DFT results

Q: What does DFT-PBEsol give for HfW3C2N2 (space group R-3m, no. 166)?
A: The bulk modulus is 339 GPa.

Task: estimate the DFT-PBEsol result for BaCdBiH (space group P4/nmm).
Answer: bulk modulus 36 GPa

Q: What does rev-vdW-DF2 give for CdTe (space group Pnma, no. 62)?
A: The bulk modulus is 19 GPa.
Experimentally, CdTe (cubic ZnS type, F-43m) has a bulk modulus of 42 GPa (mean cation polyhedral modulus, equals crystal's by symmetry).

Q: What does SevenNet-l3i5 (machine-learned potential) give for ZnRhTe (space group F-43m, no. 216) (on the lattice of MnRhTe)?
A: The bulk modulus is 104 GPa.

Q: What does PET-OMat-S (machine-learned potential) give for V3GaC2 (space group P63/mmc)?
A: The bulk modulus is 179 GPa.

Q: What does SevenNet-0 (machine-learned potential) give for SrBi2NbO6 (space group R3, no. 146) (remark: doubtful: it relaxed to a cell whose proportions differ from the given one's by over 8%)?
A: The bulk modulus is 69 GPa.

Task: estimate the MEAM (force field) result for L12 VPd3.
Answer: bulk modulus 221 GPa
When VPd3 (I4/mmm) is measured, the bulk modulus is 180.3 GPa (ultrasonic sound velocities at 10 MHz).

Q: What does DFT-r2SCAN give for Ca3MgC4N8 (space group R-3m, no. 166)?
A: The bulk modulus is 81 GPa.